First-principles data

Measurements on BaBiO3 (R-3) find a volume of 16.52 Å³/atom (diffraction). GGA-PBEsol gives rhombohedral barium bismuth oxide (space group R-3) an atomic volume of 16 Å³/atom. MACE-MPA-0 (machine-learned potential) gives Ag5 Pd4 (space group I4/mmm) an atomic volume of 17 Å³/atom. HSE06+D3 gives ordered Hf0.5Zr0.25Ti0.25PtS4 (space group C2/m) an atomic volume of 21 Å³/atom. r²SCAN predicts that Ir2 Ru1 (space group Immm) has an atomic volume of 14 Å³/atom. BEEF-vdW predicts that Co3 Ir6 Sc1 Zr2 (space group C2/m) has an atomic volume of 15 Å³/atom. PET-OMAD-S (machine-learned potential) gives Au3 Cu1 Pd1 (space group Cm) an atomic volume of 15 Å³/atom. SevenNet-l3i5 (machine-learned potential) predicts that Cs3 Cu1 Rb2 Sb2 (space group R-3m) has an atomic volume of 44 Å³/atom. MACE-MPA-0 (machine-learned potential) predicts that ScHfPd6 (space group P4/mmm) has an atomic volume of 16 Å³/atom. r²SCAN predicts that Hf1 N1 Zr2 (space group C2/m) has an atomic volume of 18 Å³/atom. PET-OMAD-S (machine-learned potential) gives half-Heusler LiMgBi (space group F-43m) an atomic volume of 26 Å³/atom. r²SCAN predicts that Al1 Ga5 Mn6 (space group Cmmm) has an atomic volume of 13 Å³/atom. HSE06 predicts that Li2 Mg1 S1 Se3 Si1 (space group Cm) has an atomic volume of 22 Å³/atom.